DFT results

Task: estimate the PET-OMat-S (machine-learned potential) result for YMn₃Hf₃Ge₆ [P6mm].
Answer: second-order elastic constant C44 66.73 GPa, polycrystalline Poisson's ratio ν (Hill average) 0.267, vL (polycrystal) 4.466 km/s, isotropic aggregate VS 2.518 km/s and ΘD (elastic) 319.2 K

Task: estimate the r2SCAN result for Cs₂NaCoF₆ [Fm3̄m] (remark: doubtful: the average over energy may be far from the value at the Fermi level itself, and can even change the other way).
Answer: density of states within about 0.2 eV of the Fermi energy 0.761 states/eV per atom

Task: estimate the PET-OMat-S (machine-learned potential) result for ordered In₀.₂₅Al₀.₇₅N [P3m1] (-3.6% uniaxial deformation along [0001]).
Answer: E_strained − E_unstrained 13.92 meV atom⁻¹ and uniaxial stress σ (positive in tension) -9.883 GPa

Q: What does r2SCAN give for an isolated sheet of MoW₂S₃Se₃ (remark: doubtful)?
A: The conduction band minimum below the vacuum level is 4.3 eV.

Task: estimate the SevenNet-0 (machine-learned potential) result for Sr₃HfTi₂O₉ [P4/mmm] (-1.2% uniaxial deformation along [001]).
Answer: average volume per atom 13 A^3/atom

Task: estimate the HSE06@PBE result for Sr₂HfSnO₆ [C2/m] (at 3 GPa).
Answer: calculated band-gap energy 5.8 eV

Q: What does PBEsol give for TiP-type ZrAs?
A: The density of states within about 0.2 eV of the Fermi energy is 0.307 states/eV per atom.

Q: What does PBEsol give for rutile HfO₂ [P4₂/mnm] (-2% uniaxial deformation along [100])?
A: The c is 3.205 angstrom, the density is 9.494 g/cm^3, the average nearest-neighbor distance ⟨dNN⟩ is 2.070 angstrom, the d_min(O–first shell) is 2.070 angstrom, the longest O–neighbour distance in the first coordination sphere is 2.077 angstrom and the mean strain normal to the load axis is 0.755 %.
Experiment gives unstrained HfO2 (phase not stated) a density of 10.108 g/cm³ (X-ray diffraction).

Task: estimate the r2SCAN+SOC result for TiMo₂ReS₈ [Pmm2] ((010) in-plane biaxial strain of +1%).
Answer: density of states within about 0.4 eV of the Fermi energy 0.396 states/eV per atom

Q: What does PBE give for GaZn [P4/mmm]?
A: The lowest zone-centre optic mode frequency (negative when imaginary) is 73.42 cm-1.

Task: estimate the PBE result for CoTi [Pm3̄m].
Answer: average volume per atom 13 A^3/atom

Task: estimate the LDA result for Zr₂TiNiSi₄ [Pm] ((100) in-plane biaxial strain of -4.5%).
Answer: density of states within about 0.2 eV of the Fermi energy 0.529 states/eV per atom

Q: What does rev-vdW-DF2 give for Ge2Si [I-4m2] (+2% biaxial strain in the (110) plane)?
A: The calculated direct band gap is 0.306 eV.

Q: What does optB88-vdW give for ReSSe [R3m]?
A: The average volume per atom is 19 A^3/atom.

Q: What does rev-vdW-DF2 give for ZnAl₂P₂I₂ [R3m] (at 4 GPa)?
A: The density of states within about 0.4 eV of the Fermi energy is 0.355 states/eV per atom.

Q: What does r2SCAN give for KIO₃ [P1]?
A: The average volume per atom is 18 A^3/atom.
Experiment gives it a volume of 17.78 Å³/atom (diffraction).